Computed values

With HSE06, we obtain for ZnLiRbS2 in #119 a calculated minimum direct band gap of 3.79 eV. With r2SCAN, we obtain for MnTiH4 in #166 a density of 4.12 g cm⁻³, an energy above the lowest-energy combination of other phases of -9 meV per atom, a cohesive energy of 3.18 eV per atom and an electronic DOS g(EF) of 0.20 per eV per atom. Calculations on sulvanite-type copper tantalum selenide with r2SCAN+rVV10 yield a modulus of rigidity of 26 GPa and a Young's modulus E of 64 GPa. Calculations on Ge2SiO6 in #36 with r2SCAN+rVV10 yield a density of 4.64 g cm⁻³ and a cohesive energy of 5.50 eV per atom. Calculations on perovskite CrTlO3 with r2SCAN+U yield an atomic volume of 11.1 A^3/atom. Calculations on ReV in #221 with PBE yield an atomic volume of 14.0 A^3/atom. Calculations on YH2S2I in #11 with r2SCAN+D4 yield a density of 3.75 g cm⁻³ and an energy above the lowest-energy combination of other phases of -6 meV per atom. Calculations on Fe4SrTlO7 in #160 with r2SCAN yield an energy above the lowest-energy combination of other phases of 73 meV per atom. With HSE06, we obtain for MgKSb in #129 a calculated E_gap of 1.90 eV. With r2SCAN, we obtain for FeVMoO7 in R3 an enthalpy of formation of -2.12 eV per atom. With PBE, we obtain for Ba2V5O9 in P4/mmm an enthalpy of formation of -2.45 eV per atom. Calculations on LuHfTaB6 in P-6m2 with r2SCAN yield an enthalpy of formation of -0.92 eV per atom. With r2SCAN, we obtain for Al5VTiSi in #123 a bulk modulus B of 128 GPa. Calculations on MoMnTeO6 in #18 with r2SCAN+rVV10 yield an atomic volume of 13.2 A^3/atom. With r2SCAN+U, we obtain for chromium(III) vanadate in #5 an enthalpy of formation of -2.33 eV per atom. With PBE, we obtain for LiPF6 in R-3 an atomic volume of 12.1 A^3/atom. Calculations on orthorhombic calcium hafnium oxide (gap: HSE06, wavelength: 589, thickness: 500) with r2SCAN+rVV10 with independent particles and HSE06's gap, at 589 nm yield a real part of the refractive index at 589 nm (provided the direct gap exceeds the photon energy) of 1.99 and a birefringence Δn at 589 nm for a photon energy below the direct gap of 0.017. With r2SCAN+rVV10, we obtain for MnCs2Se2 in #72 a density of 4.47 g cm⁻³, an energy above the lowest-energy combination of other phases of -35 meV per atom and a cohesive energy of 3.40 eV per atom. With r2SCAN, we obtain for Ga2Eu in #65 an atomic volume of 22.3 A^3/atom. In the lab, Ga2Eu (Imma) shows a volume of 22.55 Å³/atom (293 K, diffraction). Calculations on CuSi4P3 in #25 with HSE06 yield a calculated minimum direct band gap of 0.27 eV. Calculations on CuBiS2 in #164 with r2SCAN yield an enthalpy of formation of -0.30 eV per atom. In the lab, CuBiS2 (Pnma) shows a formation enthalpy of -138.2 kJ/mol, or -0.3581 eV/atom (298 K, EMF). With r2SCAN, we obtain for PNH2Br3 in #1 a calculated minimum direct band gap of 2.45 eV. Calculations on YUB8 in Cmmm with r2SCAN yield an enthalpy of formation of -0.60 eV per atom. With r2SCAN+rVV10, we obtain for Cs2CuO2 in Ibam an enthalpy of formation of -1.06 eV per atom.